First-principles data

Within DFT-HSE06, chalcopyrite zinc tin nitride (temperature: 300) is found to have a largest eigenvalue of the κl tensor at 300 K (HSE06 + BTE) of 51.93 W/mK, a directionally averaged lattice thermal conductivity κL of the isotopically pure crystal at 300 K from the HSE06 phonon BTE of 55.16 W/mK, a relative contribution of four-phonon processes to the scattering of heat-carrying modes at 300 K, from the Boltzmann transport equation with HSE06 of 4.7 %, a phonon MFP at 50% of cumulative κL at 300 K from the HSE06 Boltzmann transport equation of 178.1 nm, a phonon thermal conductivity along a at 300 K from the BTE with HSE06 force constants of 45.02 W/mK and a b-axis lattice thermal conductivity at 300 K (HSE06, phonon BTE) of 45.02 W/mK.

Within HSE06+D3, hafnium dichloride (P6₃/mmc) (temperature: 300) is found to have a largest eigenvalue of the κl tensor at 300 K (HSE06 + BTE) of 74.80 W/mK, a directionally averaged lattice thermal conductivity κL of the isotopically pure crystal at 300 K from the HSE06 phonon BTE of 55.89 W/mK, a relative contribution of four-phonon processes to the scattering of heat-carrying modes at 300 K, from the Boltzmann transport equation with HSE06 of 6.4 %, a phonon MFP at 50% of cumulative κL at 300 K from the HSE06 Boltzmann transport equation of 164.7 nm, a phonon thermal conductivity along a at 300 K from the BTE with HSE06 force constants of 74.80 W/mK and a b-axis lattice thermal conductivity at 300 K (HSE06, phonon BTE) of 74.80 W/mK.

GeB₂Te (I4̄2d) (temperature: 300) was studied in DFT-HSE06, where its largest eigenvalue of the κl tensor at 300 K (HSE06 + BTE) equals 88.88 W/mK, its directionally averaged lattice thermal conductivity κL of the isotopically pure crystal at 300 K from the HSE06 phonon BTE equals 208.07 W/mK, its relative contribution of four-phonon processes to the scattering of heat-carrying modes at 300 K, from the Boltzmann transport equation with HSE06 equals 2.7 %, its phonon MFP at 50% of cumulative κL at 300 K from the HSE06 Boltzmann transport equation equals 306.6 nm, its phonon thermal conductivity along a at 300 K from the BTE with HSE06 force constants equals 88.88 W/mK and its b-axis lattice thermal conductivity at 300 K (HSE06, phonon BTE) equals 88.88 W/mK.

Within DFT-HSE06, Na₂Cd₃SnO₆ (P3₁12) (temperature: 300) is found to have a largest eigenvalue of the κl tensor at 300 K (HSE06 + BTE) of 2.12 W/mK, a directionally averaged lattice thermal conductivity κL of the isotopically pure crystal at 300 K from the HSE06 phonon BTE of 1.87 W/mK, a relative contribution of four-phonon processes to the scattering of heat-carrying modes at 300 K, from the Boltzmann transport equation with HSE06 of 11.5 %, a phonon MFP at 50% of cumulative κL at 300 K from the HSE06 Boltzmann transport equation of 9.3 nm, a phonon thermal conductivity along a at 300 K from the BTE with HSE06 force constants of 2.12 W/mK and a b-axis lattice thermal conductivity at 300 K (HSE06, phonon BTE) of 2.12 W/mK.

Within DFT-HSE06, chalcopyrite GaAlP₂ (temperature: 300) is found to have a largest eigenvalue of the κl tensor at 300 K (HSE06 + BTE) of 46.92 W/mK, a directionally averaged lattice thermal conductivity κL of the isotopically pure crystal at 300 K from the HSE06 phonon BTE of 46.91 W/mK, a relative contribution of four-phonon processes to the scattering of heat-carrying modes at 300 K, from the Boltzmann transport equation with HSE06 of 5.9 %, a phonon MFP at 50% of cumulative κL at 300 K from the HSE06 Boltzmann transport equation of 889.3 nm, a phonon thermal conductivity along a at 300 K from the BTE with HSE06 force constants of 45.59 W/mK and a b-axis lattice thermal conductivity at 300 K (HSE06, phonon BTE) of 45.59 W/mK.

Within DFT-HSE06, magnesium silver antimonide (I4̄c2) (temperature: 300) (remark: k-mesh untested) is found to have a largest eigenvalue of the κl tensor at 300 K (HSE06 + BTE) of 0.58 W/mK, a directionally averaged lattice thermal conductivity κL of the isotopically pure crystal at 300 K from the HSE06 phonon BTE of 0.56 W/mK, a phonon thermal conductivity along a at 300 K from the BTE with HSE06 force constants of 0.55 W/mK, a b-axis lattice thermal conductivity at 300 K (HSE06, phonon BTE) of 0.55 W/mK and a c-axis lattice thermal conductivity at 300 K from the Boltzmann transport equation with HSE06 of 0.58 W/mK. In experiments on it, the thermal conductivity is 0.85 W/(m K) (300 K, less the electrons' part, fit to measured lattice thermal conductivity).

Be3PdTe4 (P-4m2) (temperature: 300) was studied in DFT-HSE06, where its largest eigenvalue of the κl tensor at 300 K (HSE06 + BTE) equals 30.52 W/mK, its directionally averaged lattice thermal conductivity κL of the isotopically pure crystal at 300 K from the HSE06 phonon BTE equals 27.74 W/mK, its relative contribution of four-phonon processes to the scattering of heat-carrying modes at 300 K, from the Boltzmann transport equation with HSE06 equals 7.8 %, its phonon MFP at 50% of cumulative κL at 300 K from the HSE06 Boltzmann transport equation equals 89.3 nm, its phonon thermal conductivity along a at 300 K from the BTE with HSE06 force constants equals 30.52 W/mK and its b-axis lattice thermal conductivity at 300 K (HSE06, phonon BTE) equals 30.52 W/mK.

rhombohedral tungsten disulphide (temperature: 300) was studied in HSE06+D3, where its largest eigenvalue of the κl tensor at 300 K (HSE06 + BTE) equals 216.04 W/mK, its directionally averaged lattice thermal conductivity κL of the isotopically pure crystal at 300 K from the HSE06 phonon BTE equals 200.86 W/mK, its relative contribution of four-phonon processes to the scattering of heat-carrying modes at 300 K, from the Boltzmann transport equation with HSE06 equals 4.1 %, its phonon MFP at 50% of cumulative κL at 300 K from the HSE06 Boltzmann transport equation equals 331.8 nm, its phonon thermal conductivity along a at 300 K from the BTE with HSE06 force constants equals 216.04 W/mK and its b-axis lattice thermal conductivity at 300 K (HSE06, phonon BTE) equals 216.04 W/mK. Measurements on WS2 (P63/mmc) find a thermal conductivity of 124 W/(m K) (in the basal plane, 295 K).